DFT results

compound & space group & case & measured & functional & remark & result \\
\hline
ZrNiAl$_2$ & Cmcm & - & - & r²SCAN & - & calculated density 5.41 g/cm^3; energy above the convex hull of competing phases 6 meV/atom; E$_{coh}$ 5.05 eV atom⁻¹; N(E$_F$) 0.36 per eV per atom \\
delta-AlO(OH) & Pmn2$_1$ & - & - & HSE & - & calculated smallest direct gap 7.69 eV \\
Sc6FeSb & P21/m & - & - & GGA-PBE & - & volume 22.8 Å³/atom \\
HgPdS$_2$ & P2$_1$/c & - & - & r²SCAN & - & rigidity modulus 20 GPa; tensile modulus 54 GPa \\
HfTi$_2$Nb$_5$P & Cmcm & nonmagnetic calculation & - & r²SCAN & - & formation enthalpy -0.39 eV atom⁻¹ \\
NiHg$_7$OF & C2/m & - & - & r²SCAN & - & formation enthalpy -0.44 eV atom⁻¹ \\
CsGaB2O5 & C2 & - & - & HSE & - & calculated smallest direct gap 6.32 eV \\
ScCo$_3$C & Pm$\bar{3}$m & nonmagnetic calculation & - & r²SCAN & - & bulk modulus K 230 GPa \\
CrVN$_2$ & Pmm2 & - & - & r²SCAN+rVV10 & the magnetic order is undecided & net spin moment 0.00 μB per atom \\
BiPtBr & F-43m & - & - & r²SCAN+rVV10 & - & volume 29.0 Å³/atom \\
Sr$_2$Pb$_2$CoO$_7$ & P$\bar{4}$2$_1$m & - & - & r²SCAN & - & formation enthalpy -1.67 eV atom⁻¹ \\
CrSbS$_3$ & Pnma & - & ordered moment 2.37 μB (for Cr, neutron powder diffraction) & r²SCAN+rVV10 & - & max. atomic moment 2.75 μB; magnetisation μ$_{0M}$ 0.34 T; energy of the lowest non-ferromagnetic order relative to the ferromagnetic state 1 meV per magnetic atom \\
TlYO2 & P63/mmc & - & - & GGA-PBE & - & net spin moment 0.00 μB per atom \\
LiMn$_4$Sb$_3$ & I$\bar{4}$m2 & - & - & r²SCAN+rVV10 & - & calculated density 5.00 g/cm^3; E$_{coh}$ 3.20 eV atom⁻¹ \\
Li$_5$AsF$_2$ & P4/nmm & - & - & r²SCAN & - & formation enthalpy -1.92 eV atom⁻¹ \\
CaLaIO$_6$ & P$\bar{3}$1c & nonmagnetic calculation & - & GGA-PBE & - & volume 15.1 Å³/atom \\